| compound | space group | system | functional | remark | result | measured |
|---|---|---|---|---|---|---|
| FeNiB2 | Pmn21 | +4.5% shear strain between [001] and [010] | optB88-vdW | doubtful | density of states within about 0.2 eV of the Fermi level 0.355 states/eV per atom | - |
| Ge | - | - | GFN1-xTB (tight binding) | without LO-TO splitting | highest zone-center phonon 229 cm⁻¹ | highest zone-centre phonon 301 cm⁻¹ (diamond type, Raman scattering) |
| Si2GeSn | P3m1 | +1.5% uniaxial strain along [0001] | DFT (LDA) | - | density of states within about 0.2 eV of the Fermi level 0.111 states/eV per atom; energy relative to the unstrained cell 2.272 meV/atom; uniaxial stress, positive in tension 2.079 GPa | - |
| alpha2-Ti₃Ga | - | +1.5% axial strain along [112̄0] at fixed cross-section | DFT (r2SCAN) | - | mean distance to the nearest neighbour 2.794 Å; shortest distance from Ti to its first shell of neighbours 2.789 Å; longest distance from Ti to its first shell of neighbours 2.980 Å | - |
| MgZnTe2 | Cm | - | DFT (r2SCAN) | doubtful: it includes the strain energy of another functional's geometry | formation energy -0.79 eV per atom | - |
| AlAs | - | uniaxial [001] strain of +1.2% | GW (G0W0 from PBE) | - | calculated band gap 2.00 eV | unstrained AlAs (F-43m): band gap 2.16 eV (approximate) |
| MgSiO3 | R3c | -1.5% uniaxial strain along [0001] | MACE-MPA-0 (machine-learned potential) | - | volume 8.6 Å³ per atom | unstrained MgSiO3 (Pbca): volume 10.41 Å³/atom (diffraction) |
| SiO2 | I41/amd | - | DFT (r2SCAN) | - | calculated band gap 7.21 eV | SiO2 (quartz, P3121): band gap 9.0 eV (approximate) |
| ScPO4 | I-4 | +2.4% biaxial strain in the (001) plane, other dimensions held | DFT-PBEsol | doubtful | hole mass (harmonic mean over directions) 2.034 m_e | - |
| Ba₂NiMoSe₆ | Fm3̄m, No. 225 | at 6 GPa | DFT-PBE | - | calculated band gap 0.00 eV | - |
| ScAlO₃ | R3c, No. 161 | uniaxial [0001] strain of -2.4% | SevenNet-l3i5+D3(BJ) (machine-learned potential) | - | energy relative to the unstrained cell 3.644 meV/atom; uniaxial stress, positive in tension -4.856 GPa | - |
| ordered In₀.₅Ga₀.₅N | P3m1, No. 156 | uniaxial [11̄00] strain of -4.5% | GFN1-xTB (tight binding) | - | energy relative to the unstrained cell 10.19 meV/atom; uniaxial stress, positive in tension -4.814 GPa | - |
| Al₃B₅N₄P₄ | Cm, No. 8 | - | DFT (r2SCAN) | doubtful: it includes the strain energy of another functional's geometry | formation energy -0.42 eV per atom | - |
| K₃InCl₆ | Fm3̄m, No. 225 | at 3 GPa | HSE06@PBE | - | calculated band gap 5.55 eV | - |
| K₃MgMn₂F₉ | P4/mmm, No. 123 | - | DFT (r2SCAN) | - | calculated gap between filled and empty bands at the mesh's k-points, which can be wider than the band gap (0 if under 0.1 eV) 2.49 eV | - |
| ordered InSe₀.₂₅S₀.₇₅ | P3m1, No. 156 | - | DFT-PBEsol | - | hole mass (harmonic mean over directions) 0.200 m_e | - |